1. LiBr (lithium bromide) (P6₃/mmc): GW (G0W0 from PBE) calculated Eg (direct) 7.234 eV; vs experiment: LiBr (rock salt, Fm-3m): band gap 7.6 eV (mostly low-temperature values)
2. 3R-MoSSe (R3m): optB88-vdW calculated Eg (direct) 1.498 eV
3. chalcopyrite GaAgTe₂: HSE06@PBE calculated Eg (direct) 1.079 eV; vs experiment: band gap 1.32 eV (chalcopyrite, 298 K, direct)
4. sphalerite (ZnS), biaxial ε∥ = +1%, (001) plane: PBE0@PBE calculated Eg (direct) 4.191 eV; vs experiment: ZnS (sphalerite, F-43m): band gap 3.8 eV (p-type)
5. Ba₂SnTiO₆ (barium tin titanium oxide) (Amm2), biaxial ε∥ = +1%, (001) plane: HSE calculated Eg (direct) 3.999 eV
6. Ca₃H₂I₄ (I4/mmm), at 6 gigapascals: GGA-PBE calculated Eg (direct) 1.958 eV
7. LiSi₂N₃ (Cmc2₁), [100]–[001] shear strain: +1.12%: HSE06@PBE calculated Eg (direct) 7.120 eV
8. AuCsBr₂Cl (Cm), biaxial ε∥ = +2%, (100) plane: HSE06@PBE calculated Eg (direct) 0.898 eV
9. Y2InGaO6 (P-6m2), +3% biaxial strain in the (0001) plane, other dimensions held: HSE06@PBE calculated Eg (direct) 3.911 eV
10. wurtzite AlN (P6₃mc): GW (G0W0 from PBE) calculated Eg (direct) 5.492 eV; vs experiment: band gap 6.2 eV (2H, 300 K)
11. BePdF6 (R-3), -1.2% biaxial strain in the (0001) plane: HSE06@PBE calculated Eg (direct) 3.669 eV
12. TaLi₂PO₆ (P4/m), at 8 gigapascals: GLLB-SC calculated Eg (direct) 5.139 eV
13. GeO2 (P41212), at 6 GPa: HSEsol calculated Eg (direct) 5.172 eV; vs experiment: GeO2 (rutile, P42/mnm) at ambient pressure: band gap 4.68 eV
14. LiH2OCl (Cmcm), +1.5% biaxial strain in the (100) plane: HSE calculated Eg (direct) 6.744 eV
15. zircon-type LuPO₄, at 10 gigapascals: PBE0@PBE calculated Eg (direct) 9.263 eV; vs experiment: LuPO4 (I41/amd) at ambient pressure: band gap 8.27 eV (approximate value)
16. SnGeC₁₄ (P4̄m2), at 4 gigapascals: GGA-PBE calculated Eg (direct) 1.858 eV
17. Y₃GeN₃O₂ (Fmm2), same cell size and shape as La₃GeN₃O₂: HSE06@PBE (remark: doubtful: a control may not isolate what it is meant to, or may not be quite as described) calculated Eg (direct) 3.830 eV
18. pyrite-type CdSe₂ (Pa3̄): HSEsol calculated Eg (direct) 1.627 eV
19. WSSe (P6̄m2), P6̄m2-ordered, unlike-pair fraction 35%: PBE+D3(BJ) calculated Eg (direct) 0.353 eV; vs experiment: WSSe (alloy, P63/mmc): optical gap 1.77 eV (1 layer, micro-photoluminescence peak)
20. SnMg₂SiN₄ (I4̄), biaxial ε∥ = -1%, (001) plane: PBE+D3 calculated Eg (direct) 2.623 eV
21. W4Se7S (Cm), -1% biaxial strain in the (001) plane: PBE0@PBE calculated Eg (direct) 2.312 eV
22. PbSi₂N₄ (Cc), same cell size and shape as GeSi₂N₄: HSE calculated Eg (direct) 3.192 eV
23. InGa₃Al₂As₆ (indium gallium aluminum arsenide) (C2), [001]–[010] shear strain: +3.6%: HSE06@PBE calculated Eg (direct) 1.032 eV
24. Ga₄PAs₃ (R3m): LDA calculated Eg (direct) 0.728 eV; vs experiment: Ga4PAs3 (alloy, F-43m): band gap 1.72 eV (film, photoluminescence)